DFT results

DFT-LDA gives WTa₂S₂Te₄ (P3m1, trigonal) a mean density of states in a window of roughly ±0.2 eV centred on EF of 0.948 states/eV per atom.
hybrid DFT (HSE06) predicts that UIr₂Si₂ (P4/nmm, tetragonal) (remark: not the ground state; doubtful: it includes the strain energy of another functional's geometry) has a formation energy from the elements of -1.17 eV atom⁻¹.
DFT (PBEsol) gives beta-tellurium trioxide (uniaxially strained by -1.6% along [0001]) a hole conductivity effective mass (directional harmonic mean) of 2.502 mₑ, a strain energy of 1.734 meV per atom and a tension-positive uniaxial stress of -2.920 GPa.
SevenNet-0 (machine-learned potential) predicts that Y₂AsSb (P4/mmm, tetragonal) has a cell volume per atom of 27.6 Å^3/atom.
mBEEF gives VW3O8 (Pmmm) (remark: doubtful: it includes the strain energy of another functional's geometry) a relative energy vs. Immm ordering of 26.54 meV per atom.
DFT (PBEsol) predicts that In₂ZnSiO₄ (C2/m, monoclinic) has a calculated band gap of 0.00 eV.
PET-OMat-S (machine-learned potential) gives Ni₅Si₃ (Cmmm, orthorhombic) a cell volume per atom of 11.0 Å^3/atom.
DFT (PBEsol) predicts that CsPbSb (P6₃mc, hexagonal) has a bulk modulus of 20 GPa.
DFT-LDA gives CuAg₃Mo₂Te₈ (F222, orthorhombic) a calculated band gap of 0.00 eV.
hybrid DFT (HSE06) gives KAgHgS2 (P-1) a calculated band gap of 1.31 eV.
DFT (PBEsol) gives PbSnO₃ (lead metastannate) (R3̄, rhombohedral) a cell volume per atom of 16.5 Å^3/atom. Experimentally, PbSnO3 (Fd-3m) has a volume of 15.39 Å³/atom (diffraction).
DFT (PBEsol) predicts that NbMoPt₆ (P4/mmm, tetragonal) (-1.5% biaxial strain parallel to (001)) has a magnetic moment per atom of 0.32 μB per atom.